Simulation summary

At the HSE06 level, ordered SnSe<sub>0.5</sub>S<sub>1.5</sub> (space group R-3m, rhombohedral) (+2.4% biaxial strain in the (0001) plane, other dimensions held) shows a calculated band gap of 1.58 eV.

According to r²SCAN, FeAl (space group Imma, orthorhombic) (+3% biaxial strain in the (001) plane) has a volume of 13.3 Å³ per atom. In the lab, unstrained FeAl (Pm-3m) shows a volume of 12.32 Å³/atom (diffraction).

According to SevenNet-0 (machine-learned potential), Fe<sub>6</sub>ZnGe (space group P4/mmm, tetragonal) (remark: without LO-TO splitting) has a highest zone-center phonon frequency of 227 cm⁻¹.

According to r²SCAN, Zr<sub>6</sub>Si<sub>2</sub>Al (space group P-62m, hexagonal) (on the lattice of Zr6Ga2Al) has a resistivity from phonons at 300 K (in the basal plane) of 179.4 μΩ cm, a resistivity from phonons at 300 K (along c) of 56.12 μΩ cm, an electron-phonon coupling constant λ of 0.835 and an electrons' mean free path at 300 K of 2.079 nm.